r2SCAN meta-GGA run on Be1 Cu4 S5 (R3m) finished: average volume per atom = 16.7 A^3/atom
r2SCAN meta-GGA run on beta-Mg2V2O7, [010] axis strained uniaxially by +1% finished: average volume per atom = 12.1 A^3/atom; vs expt.: unstrained Mg2V2O7 (P-1): volume = 12.13 Å³/atom (diffraction)
r2SCAN meta-GGA run on S3 Se4 Zn7 (Imm2), ε_biax = -1% in the (001) plane finished: average volume per atom = 21.1 A^3/atom
SevenNet-0 (machine-learned potential) run on CoPt2Pd3 (R32) finished: arithmetic mean of the Voigt and Reuss shear moduli = 48.89 GPa, isotropic Young's modulus in the Voigt–Reuss–Hill (VRH) scheme = 134.7 GPa, second-order elastic constant C11 = 251.5 GPa, second-order elastic constant C12 = 169.5 GPa, second-order elastic constant C13 = 127.9 GPa, second-order elastic constant C33 = 301.1 GPa
DFT (PBEsol) run on As1 Bi2 Cl1 Se1 (I-4m2), external pressure of 2 GPa finished: average volume per atom = 26.0 A^3/atom
r2SCAN meta-GGA run on ScMnCl5 (C2/c) finished: formation energy from the elements = -2.03 eV atom⁻¹
DFT (PBEsol) run on Rb3OsSe4 (I4/mmm) finished: magnetic moment = 0.12 μ_B/atom
r2SCAN meta-GGA run on As8 Ge1 Mg4 Sn3 (P1), [001] axis strained uniaxially by +2% finished: electron effective mass = 0.10 mₑ
AM05 run on Co2 Pt1 W1 (P4/mmm) finished: second-order elastic constant C33 = 400.3 GPa, second-order elastic constant C44 = 203.2 GPa, polycrystalline Poisson's ratio ν (Hill average) = 0.288, longitudinal wave velocity of the polycrystalline aggregate = 5.561 km/s, polycrystalline transverse sound velocity = 3.036 km/s, Debye temperature from elastic constants = 434.7 K
DFT (PBEsol) run on Mg2 Se2 Sn3 Te3 (Immm), ε_biax = -0.75% in the (001) plane finished: energy difference ΔE with respect to the unstrained lattice = 0.997 meV per atom, average in-plane normal stress (+ tensile, − compressive) = -0.775 GPa
MACE-MPA-0 (machine-learned potential) run on Al5 Cr6 Mn1 (Cmmm) finished: arithmetic mean of the Voigt and Reuss shear moduli = 65.34 GPa, isotropic Young's modulus in the Voigt–Reuss–Hill (VRH) scheme = 163.0 GPa, polycrystalline Poisson's ratio ν (Hill average) = 0.247, longitudinal wave velocity of the polycrystalline aggregate = 6.210 km/s, polycrystalline transverse sound velocity = 3.599 km/s, Debye temperature from elastic constants = 496.2 K
r2SCAN+rVV10 run on Pb13 Si1 Sn2 (P3m1) (remark: doubtful: it includes the strain energy of another functional's geometry) finished: formation energy from the elements = 0.29 eV atom⁻¹
r2SCAN+D3(BJ) run on Cl6 Cu2 Mo1 (R3) finished: average volume per atom = 21.7 A^3/atom
rVV10 run on hcp Ar (P63/mmc) finished: calculated VBM–CBM gap = 8.36 eV; vs expt.: Ar (solid, Fm-3m): band gap = 13.85 eV (exciton series limit, solidified gas, electron energy loss)
DFT (PBEsol) run on Te4 Ti2 Zn1 (C2/m) finished: softest optical mode frequency at q = 0 (negative if unstable) = 60.29 cm⁻¹
DFT (PBEsol) run on Na2VS2F (C2/m) finished: minimum first-shell distance around F = 2.359 Å, longest F–X distance (X = first-shell neighbor) = 2.364 Å
HSE06 hybrid DFT run on Ga2 Se1 Si1 (Aem2) (remark: doubtful: it includes the strain energy of another functional's geometry) finished: ΔE relative to the I-42d configuration = 25.76 meV per atom
r2SCAN meta-GGA run on Cr1 Fe1 P2 Sr1 (I-4m2) finished: calculated VBM–CBM gap = 0.00 eV
vdW-DF2 run on Ag2CdGeS3Te (P1) (remark: doubtful: it includes the strain energy of another functional's geometry) finished: ΔE relative to the Cm configuration = 3.141 meV per atom
GW (G0W0 from PBE) run on wurtzite CdS finished: calculated Eg^dir = 2.040 eV; vs expt.: band gap = 2.42 eV (bulk)
HSE06 hybrid DFT run on Li2Ga2SiS6 (Cc) finished: calculated VBM–CBM gap = 3.66 eV
CAM-B3LYP run on Sc6 Se1 Te8 (P3m1) finished: calculated VBM–CBM gap = 3.68 eV
MACE-MPA-0 (machine-learned potential) run on Be1 Hg3 S2 Te2 (R3m) finished: compression modulus = 46 GPa
r2SCAN meta-GGA run on Al2 Ir2 Mn1 Nb2 Ni1 (P-4m2) finished: formation energy from the elements = -0.57 eV atom⁻¹